Calculated properties

| formula | space group | case | expt. | method | remark | result |
|---|---|---|---|---|---|---|
| hafnium zirconium indium carbide Hf2ZrIn3C6 | P2/m, #10 | - | - | PET-OMAD-S (machine-learned potential) | - | bulk modulus 178 GPa |
| SeS (selenium monosulfide) | P2, #3 | - | - | PBE+D3(BJ) | - | hole mass (harmonic mean over directions) 0.559 m_e |
| NiSbS | P213 | (001) surface, 11.9 Å film | - | r2SCAN | - | density of states within about 0.2 eV of the Fermi level 0.432 states/eV per atom |
| intermetallic RuRh3Al4 | Im-3m, #229 | - | - | PET-MAD-S 1.6 (machine-learned potential) | - | volume 13.3 Å³ per atom |
| In2GeCl3I3 | R3m | - | - | PBE | doubtful | volume 36.6 Å³ per atom |
| Y2ScGaAlN5 | Cm, #8 | - | - | PBEsol | - | density 5.467 g/cm³; mean distance to the nearest neighbour 2.082 Å; lattice constant a 9.941 Å; lattice constant b 4.650 Å; lattice constant c 6.953 Å; β of the conventional cell 132.6 ° |
| ordered W0.5Mo0.5S0.5Te1.5 | Cm, #8 | - | - | HSE06@PBE | - | calculated smallest direct gap 1.417 eV |
| FePtNi | Cm | neutral Ni vacancy (next to 3 Fe, 3 Ni and 6 Pt), 36-atom cell | - | r2SCAN | - | density of states within about 0.4 eV of the Fermi level 0.753 states/eV per atom; spin polarisation near the Fermi level -59.91 %; net spin moment of the cell 50.8 μB; largest spin moment on one atom 3.267 μB |
| In3PAsSb | Imm2, #44 | - | - | PET-MAD-S 1.6 (machine-learned potential) | - | shear modulus (Hill average) 25.24 GPa; Young's modulus (Hill average) 65.51 GPa; Poisson's ratio (Hill average) 0.298; Vickers hardness (empirical estimate) 3.812 GPa; longitudinal speed of sound in a polycrystal 4.040 km/s; transverse speed of sound in a polycrystal 2.169 km/s |
| TiMoN2 | P-6m2 | - | - | PBEsol | - | bulk modulus 333 GPa |
| K3SbS4 | I-43m | (001) surface, 19.2 Å film | - | PBEsol | - | electron affinity 3.71 eV |
| c-boron phosphide | - | (110) facet, 19.2 Å thick film | BP (F-43m): smallest direct gap 4.25 eV (film, photo- and electroreflectance) | HSE06 | - | calculated smallest direct gap 2.266 eV |
| Bi2O2Se (bismuth oxyselenide) | I4/mmm, #139 | (101) facet, 3.7 Å thick film | - | optB88-vdW | - | electron affinity 3.52 eV |
| ordered W0.5Mo0.5Se1.5Te0.5 | P3m1, #156 | neutral vacancy on the W sublattice (V_W), 24-atom supercell, elemental reference states | - | PBE+D3(BJ) | - | formation energy 4.80 eV |
| ZnSiN2 (zinc silicon nitride) | R-3m, #166 | (11-20) facet, 4.3 Å thick film | - | PBE | - | mean distance to the nearest neighbour 1.937 Å; distance between the film's outermost nuclei 3.087 Å; shortest distance between two atoms 1.836 Å |
| Pb2CSe2 | I-4m2, #119 | - | - | r2SCAN+rVV10 | - | density of states within about 0.4 eV of the Fermi level 0.210 states/eV per atom |